{"compound": "Na3CuO3", "space_group": "P42/mnm, No. 136", "method": "r2SCAN", "volume per atom [Å^3/atom]": 13.2, "observed": "Na3CuO3 (Cmce): volume 12.85 Å³/atom (diffraction)"}
{"compound": "MgHfCu2", "space_group": "Fm-3m", "method": "r2SCAN", "volume per atom [Å^3/atom]": 15.6}
{"compound": "BaAg2In", "space_group": "R-3m, No. 166", "method": "r2SCAN", "volume per atom [Å^3/atom]": 28.9}
{"compound": "LaScGa", "space_group": "P4/nmm", "method": "r2SCAN", "volume per atom [Å^3/atom]": 26.8}
{"compound": "Ca6CuGa5", "space_group": "Cmmm", "method": "r2SCAN", "volume per atom [Å^3/atom]": 23.9}
{"compound": "FrYPo2", "space_group": "P63/mmc", "method": "r2SCAN+rVV10", "volume per atom [Å^3/atom]": 42.2}
{"compound": "PtInSb", "space_group": "P4/nmm", "method": "r2SCAN", "volume per atom [Å^3/atom]": 22.7}
{"compound": "C6S4I4", "space_group": "P-1, No. 2", "method": "r2SCAN+rVV10", "volume per atom [Å^3/atom]": 24.0}
{"compound": "Li3Fe(BO3)2", "space_group": "P-1, No. 2", "method": "r2SCAN+U", "volume per atom [Å^3/atom]": 9.8}
{"compound": "Ag3Cd2PuO6", "space_group": "C2/m", "method": "r2SCAN+U", "volume per atom [Å^3/atom]": 15.9}
{"compound": "MoPt9Al2", "space_group": "P4/mmm", "method": "r2SCAN", "volume per atom [Å^3/atom]": 14.9}
{"compound": "YVB4", "space_group": "P6/mmm, No. 191", "method": "r2SCAN", "volume per atom [Å^3/atom]": 9.7}
{"compound": "Y3Ag2Al4", "space_group": "C2/m, No. 12", "method": "r2SCAN", "volume per atom [Å^3/atom]": 21.5}
{"compound": "Li3NiCo2O6", "space_group": "C2/m", "method": "r2SCAN+U", "volume per atom [Å^3/atom]": 8.1}
{"compound": "Sc4Pt3", "space_group": "R-3m, No. 166", "method": "r2SCAN", "volume per atom [Å^3/atom]": 19.5}
{"compound": "Mg2Ni3P", "space_group": "P63/mmc", "method": "r2SCAN", "volume per atom [Å^3/atom]": 12.6}
{"compound": "C10H5IO3", "space_group": "P-1, No. 2", "method": "r2SCAN+rVV10", "volume per atom [Å^3/atom]": 11.3, "observed": "volume 11.69 Å³/atom (100 K, diffraction)"}
{"compound": "K3HCl2", "space_group": "Immm", "method": "r2SCAN+rVV10", "volume per atom [Å^3/atom]": 28.1}
{"compound": "Sc4AgAl3", "space_group": "P4/mmm, No. 123", "method": "r2SCAN", "volume per atom [Å^3/atom]": 19.4}
{"compound": "Zr2ZnGe", "space_group": "P21/m, No. 11", "method": "r2SCAN", "volume per atom [Å^3/atom]": 18.9}
{"compound": "Cs3Ce2DyS6", "space_group": "C2/m, No. 12", "method": "r2SCAN+rVV10", "volume per atom [Å^3/atom]": 30.5}
{"compound": "Y12Co6Si", "space_group": "Im-3, No. 204", "method": "r2SCAN", "volume per atom [Å^3/atom]": 23.6}
{"compound": "KBeUS4", "space_group": "P21/m, No. 11", "method": "r2SCAN", "volume per atom [Å^3/atom]": 22.6}
{"compound": "V2Sn", "space_group": "I4/mmm", "method": "r2SCAN", "volume per atom [Å^3/atom]": 16.4}
{"compound": "CuInTiS4", "space_group": "Imma, No. 74", "method": "r2SCAN", "volume per atom [Å^3/atom]": 19.4}
{"compound": "CaIr3P2", "space_group": "C2/m", "method": "r2SCAN", "volume per atom [Å^3/atom]": 15.7}
{"compound": "La3MgO", "space_group": "Pmmm, No. 47", "method": "r2SCAN+rVV10", "volume per atom [Å^3/atom]": 27.1}
{"compound": "Sc2MgPd4Sn", "space_group": "R-3m, No. 166", "method": "r2SCAN", "volume per atom [Å^3/atom]": 17.1}
{"compound": "Ca3Au2Zn9", "space_group": "Immm, No. 71", "method": "r2SCAN", "volume per atom [Å^3/atom]": 18.4}
{"compound": "SrThNb2O8", "space_group": "I-4", "method": "r2SCAN", "volume per atom [Å^3/atom]": 13.8}
{"compound": "La2PdZn3Ge4", "space_group": "P-4m2, No. 115", "method": "r2SCAN", "volume per atom [Å^3/atom]": 19.6}
{"compound": "Sr4Pd4O11", "space_group": "P1, No. 1", "method": "r2SCAN", "volume per atom [Å^3/atom]": 13.1}